In experiments on unstrained YSi2 (P6/mmm), the volume is 17.71 Å³/atom (diffraction). We ran mBEEF on YSi2 (space group P6/mmm) (+1% uniaxial strain along [0001]) and found that its volume is 18.9 Å³/atom. When Al$_{3}$Mo$_{2}$ (space group I4/mmm, #139) (-2.4% equibiaxial strain in (001)) is calculated with PBEsol, the volume is 14.8 Å³/atom. When CrZnO2 (space group R-3m) is calculated with r2SCAN, the volume is 11.4 Å³/atom. In experiments on CdGeP2 (I-42d), the volume is 22.15 Å³/atom (diffraction). We ran SCAN0 on CdGeP$_{2}$ chalcopyrite and found that its volume is 22.1 Å³/atom. We ran MS-B86bl on ScCu2GeP (space group I4mm) and found that its volume is 14.9 Å³/atom. When SiC$_{2}$N$_{4}$ (space group Pn-3m, #224) (+1% equibiaxial strain in (001)) is calculated with CHGNet 0.3.0 (machine-learned potential), the volume is 21.5 Å³/atom. Measurements on Co2B (I4/mcm) at ambient pressure find a volume of 8.85 Å³/atom (diffraction). We ran HSE12s on Co2B (space group I4/mcm) (at 7.5 GPa) (remark: doubtful: it relaxed to a cell whose proportions differ from the given one's by over 8%) and found that its volume is 9.2 Å³/atom. We ran PBEsol on PtHgF6 (space group R-3) (+0.8% [0001] uniaxial strain) and found that its volume is 14.2 Å³/atom.